compound; space group; case; theory; remark; result; lab value
SrPtH2; R-3m; -; HSE06; -; computed direct gap Eg,dir 1.849 eV; -
Sr3Ag2Mg2P4; P-3m1; -; HSE06; without LO-TO splitting; maximum zone-center phonon frequency (no LO-TO splitting) 345 cm^-1; -
HfZr2TiO8; Pm; +2% (001) biaxial strain; r²SCAN; -; "a 6.485 angstrom; b-axis length 4.038 angstrom; unit cell dimension c 9.190 angstrom; density 3.704 g/cm3; average nearest-neighbor distance 1.942 angstrom; minimum first-shell distance around O 1.804 angstrom"; -
indium disilicate (In2Si2O7); C2/m; uniaxial strain ∥ [001]: +2%; HSE06; -; average volume per atom 12.1 Å3/atom; unstrained In2Si2O7 (C2/m): volume = 11.89 Å³/atom (300 K, diffraction)